DFT results

| formula | space group | case | expt. | functional | remark | result |
|---|---|---|---|---|---|---|
| CsIn2ClBr2 | I4/mmm | - | - | hybrid DFT (HSE06) | - | CBM effective mass 0.74 m₀ |
| Cu2ZrAs2 | P-3m1 | - | - | HSE12 | without LO-TO splitting | ω_max(Γ) 225 1/cm |
| alpha-cristobalite SiO2 | - | - | SiO2 (P42/mnm): optical gap = 8.75 eV (single crystal, 290 K, optical absorption threshold) | PBEsol0 | - | calculated smallest direct gap 8.221 eV |
| Mn2Ge | P6_3/mmc | sheared by +1.5% between the [0001] and [11-20] axes | - | DFT (LDA) | - | magnetic moment 1.57 μ_B/atom |
| Hg3Zn3Se4Te2 | Cm | at 1.5 GPa | - | Stillinger-Weber (force field) | - | lowest zone-centre optic mode frequency (negative when imaginary) 49.07 1/cm |
| ordered Cd0.2Hg0.8Te | I-4m2 | - | - | DFT (PBEsol) | - | atomic volume 34.5 Å^3/atom |
| K2YO6Cl | Fm-3m | - | - | WC | - | calculated VBM–CBM gap 0.84 eV |
| Ba2TaSnO6 | P4/mmm | P = 4 GPa | - | DFT (r2SCAN) | - | atomic volume 14.1 Å^3/atom |
| NdNi4Ag | F-43m | - | - | DFT (PBEsol) | doubtful | density of electronic states g(E) within roughly 0.2 eV on either side of the Fermi level 1.810 states/eV per atom; spin polarisation in the vicinity of the Fermi level 69.55 % |
| TeS2 | C2 | at 4 GPa | - | hybrid DFT (HSE06) | - | calculated smallest direct gap 1.550 eV |
| Al4N3P | P3m1 | P = 9 GPa | - | DFT (r2SCAN) | - | atomic volume 11.8 Å^3/atom |
| ordered Ba1.5Sr0.5Ag2Se3 | Cm | - | - | DFT (PBEsol) | - | frequency of the highest optical mode at Γ in the computed cell 174.3 1/cm; Ba2Ag2Se3–Sr2Ag2Se3 mixing energy (C2/m endmembers as reference) -6.284 meV atom⁻¹ |